First-principles data

| Compound | Symmetry | Case | Functional | Shear modulus [GPa] | E-modulus [GPa] | lab value |
|---|---|---|---|---|---|---|
| barium cerium phosphide BaCeP2 | R-3m | - | r²SCAN | 34 | 86 | - |
| C1 Li2 N2 | I4/mmm | - | r²SCAN | 16 | 42 | - |
| Y-Th-Ru compound Y2ThRu6 | C2/c | - | r²SCAN | 32 | 91 | - |
| hafnium niobium nitride HfNbN | P4/mmm | - | PBEsol | 86 | 229 | - |
| magnesium boride MgB2 | Cmmm | - | r²SCAN | 85 | 212 | MgB2 (P6/mmm): shear modulus = 115.3 GPa (ceramic, resonant ultrasound spectroscopy), Young's modulus = 273.5 GPa (ceramic, resonant ultrasound spectroscopy) |
| Hf-Zr-Cu compound HfZrCu | C2/m | - | r²SCAN | 49 | 129 | - |
| Cs1 I1 O3 | I4cm | - | r²SCAN | 15 | 36 | - |
| Al1 Cs2 F5 H1 O1 | P21/c | - | r2SCAN+rVV10 | 18 | 46 | - |
| technetium ruthenium carbide Tc2Ru3C | P-6m2 | - | r²SCAN | 199 | 501 | - |
| P1 S1 Si1 | Pbam | - | r²SCAN | 30 | 73 | - |
| cesium cobalt rhenium oxide Cs2CoReO6 | P1 | - | r2SCAN+U | 7 | 18 | - |
| Li3O2 | P63/mmc | - | r²SCAN | 34 | 89 | - |
| hafnium telluride HfTe3 | P21/m | - | r2SCAN+rVV10 | 20 | 50 | - |
| N1 O7 Sc8 | Pmmm | - | r²SCAN | 120 | 298 | - |
| mercury cadmium arsenide HgCdAs4 | C2221 | - | r2SCAN+rVV10 | 18 | 46 | - |
| Ge1 Sn1 Te2 | R3m | - | r²SCAN | 20 | 50 | - |
| B6 Li1 Si1 | Imma | - | r2SCAN+rVV10 | 148 | 341 | - |
| strontium platinum oxide SrPtO3 | Cmcm | - | r²SCAN | 77 | 200 | - |
| nickel titanium telluride NiTiTe2 | P-3m1 | no spin | r²SCAN | 48.1 | 123 | - |
| Ca4Ta2O9 | P-3c1 | - | r²SCAN | 57 | 148 | - |
| titanium palladium silicide TiPdSi | Pnma | - | r²SCAN | 94 | 241 | - |
| B1 Cu1 S2 | Pca21 | - | r²SCAN | 70 | 176 | - |
| strontium aluminum rhodium oxide Sr2AlRhO6 | Fm-3m | - | r²SCAN | 106 | 266 | - |
| ErHgGa | P63mc | - | r²SCAN | 53 | 132 | - |
| As2 Ga4 O11 | P1 | - | r2SCAN+D4 | 28 | 65 | - |
| Dy2O2S | P-3m1 | - | r²SCAN | 73 | 184 | - |
| FePdO2 | R-3m | - | r2SCAN+U | 65 | 172 | - |
| H2 N6 Zr7 | R-3m | - | r²SCAN | 139 | 349 | - |
| F12 Ni1 P4 | I-43m | - | r2SCAN+rVV10 | 3 | 8 | - |
| GaSiSe | R-3m | - | r2SCAN+D4 | 25 | 61 | - |
| rubidium germanide RbGe | P-43n | - | r2SCAN+rVV10 | 8 | 21 | - |
| holmium copper germanide Ho2CuGe3 | P3m1 | - | r²SCAN | 39 | 102 | - |